Within hybrid DFT (HSE06), orthorhombic CaMgO$_{2}$ (Pmmn, No. 59) is found to have a computed VBM–CBM gap of 5.95 eV.
Within r2SCAN+D4, rhombohedral AlGeSe (R$\bar{3}$m, No. 166) is found to have a computed VBM–CBM gap of 1.13 eV.
Within hybrid DFT (HSE06), trirutile MgSb$_{2}$O$_{6}$ is found to have a computed VBM–CBM gap of 3.27 eV. As measured, MgSb2O6 (P42/mnm) has a band gap of 4.05 eV (powder, UV-vis diffuse reflectance).
Within hybrid DFT (HSE06), Sr2InGe (P21/m) is found to have a computed VBM–CBM gap of 0.00 eV.
Within hybrid DFT (HSE06), rhombohedral TlTmTe$_{2}$ (R$\bar{3}$m, No. 166) (remark: 4f levels left out) is found to have a computed VBM–CBM gap of 0.99 eV.
ZrNbN2 (P4/mmm) was studied in r2SCAN+rVV10, where its computed VBM–CBM gap equals 0.00 eV.
Within hybrid DFT (HSE06), Tl2BaSe2 (R-3m) is found to have a computed VBM–CBM gap of 2.04 eV.
orthorhombic PbSnS$_{2}$ (Pmc2$_{1}$, No. 26) was studied in QSGW, where its computed VBM–CBM gap equals 1.53 eV. Experimentally, PbSnS2 (Pnma) has an optical gap of 1.05 eV.